DFT results

1. GeSi3 (P3m1): GFN1-xTB (tight binding) V/N 22.6 Å3/atom
2. AgScSe2 (P3m1, #156): DD-RSH-CAM calculated band-gap energy 2.17 eV
3. ZrTi2N (Cmmm, #65): PBEsol polycrystalline shear wave velocity 4.014 km/s, Debye temperature (elastic) 541.1 K
4. CoNi3SiGe (P3m1, #156): r2SCAN average DOS within approximately ±0.2 eV of the Fermi level 0.563 states/eV per atom
5. HgGa4As4S (R3m): HLE17 calculated Eg^dir 0.445 eV
6. IrAg (Pm-3m): r2SCAN ΔHf 0.85 eV/atom
7. RbLiZnTe2 (I-4m2, #119): r2SCAN (remark: without LO-TO splitting) ω_max(Γ) 337 cm⁻¹
8. NbSnTe4, nanosheet: r2SCAN ΔHf -0.18 eV/atom
9. L12 NbCo3 (Pm-3m): HSE06 average DOS within approximately ±0.2 eV of the Fermi level 0.383 states/eV per atom, mean Fermi speed 4.769 10⁵ m/s
10. Hf2VSe6 (C2/m): TASK average DOS within approximately ±0.2 eV of the Fermi level 0.409 states/eV per atom, spin polarization ratio near the Fermi energy 74.23 %, highest spin magnetic moment among all atomic sites 1.708 μ_B
11. Mg2Pt2ZnIn (P-4m2, #115), at 4 GPa: MACE-MPA-0 (machine-learned potential) V/N 19.4 Å3/atom
12. La3Li2Sn2 (Immm, #71), +2.4% biaxial strain in the (001) plane: AM05 average DOS within approximately ±0.2 eV of the Fermi level 0.980 states/eV per atom
13. ZrAu7 (Fm-3m): LAK V/N 19.6 Å3/atom
14. Sc4PbAsTe2 (P2/m, #10): r2SCAN ρ_calc 6.057 g/cc, mean nearest-neighbour (NN) spacing 2.839 Å, unit cell dimension a 7.127 Å, b-axis length 4.090 Å, unit-cell parameter c 7.142 Å, β (conventional cell) 109.2 degrees
15. cubic perovskite SrNbO3 (Pm-3m): CHGNet 0.3.0 (machine-learned potential) V/N 13.7 Å3/atom [observed: SrNbO3 (Pnma): volume 13.07 Å³/atom (diffraction)]
16. C7H8S (P21, #4), at 4 GPa: HSE06+D3 calculated Eg^dir 4.497 eV
17. MgHg2ZnTe4 (P3m1): PET-OMAD-S (machine-learned potential) V/N 32.6 Å3/atom
18. MnPtFe4 (Cmmm, #65): HSE06 magnetic moment per atom 2.78 μB/atom
19. Pd2AgGe (P4/mmm), on the lattice of Pd2AgSn: LDA average DOS within approximately ±0.2 eV of the Fermi level 0.702 states/eV per atom, mean Fermi speed 4.125 10⁵ m/s
20. C32H16O6 (P21/c): r2SCAN+D3(BJ) (remark: doubtful: two programs disagree under rVV10) b-axis length 7.140 Å
21. TiV3Rh12 (Im-3m, #229): PBEsol ΔHf -0.46 eV/atom
22. Hf4Ru5Li (P4/mmm, #123): PBEsol (remark: doubtful: the average over energy may be far from the value at the Fermi level itself, and can even change the other way) average DOS within approximately ±0.2 eV of the Fermi level 0.702 states/eV per atom
23. Hf3TiP4 (P3m1): PBEsol+DMFT maximum long-time d-shell magnetic moment in the paramagnetic phase 0.109 μ_B, largest instantaneous d-shell magnetic moment 1.604 μ_B, effective mass enhancement 1.065
24. nickel germanide (NiGe) (P213, #198): PBEsol V/N 12.6 Å3/atom [observed: NiGe (Pnma): volume 13.40 Å³/atom (diffraction)]
25. RbNa2Bi (Pmmn, #59): r2SCAN V/N 38.5 Å3/atom
26. Sr2As2O2Se3 (C2/m): B1WC calculated band-gap energy 1.50 eV
27. C18H12N4 (P-1, #2), at 1 GPa: rVV10 calculated Eg^dir 1.321 eV
28. BaIn2SnO6 (R-3): SevenNet-0 (machine-learned potential) ΔHf -1.91 eV/atom
29. Sc2VPO8 (Amm2, #38): r2SCAN ρ_calc 3.339 g/cc, mean nearest-neighbour (NN) spacing 1.692 Å, unit cell dimension a 6.602 Å, b-axis length 5.505 Å, unit-cell parameter c 8.206 Å, average of the 4 shortest interatomic distances from the P site 1.545 Å
30. Zr3Au2In (P4/mmm), +2% uniaxial strain along [001], other dimensions held: r2SCAN mean nearest-neighbour (NN) spacing 3.019 Å, shortest Au nearest-neighbour distance 2.990 Å, longest center-to-vertex distance in the Au coordination polyhedron 3.142 Å
31. CsVI6 (F-43m, #216): WC magnetic moment per atom 0.07 μB/atom
32. NaSrPbNbO6 (F-43m): TPSS calculated Eg^dir 1.718 eV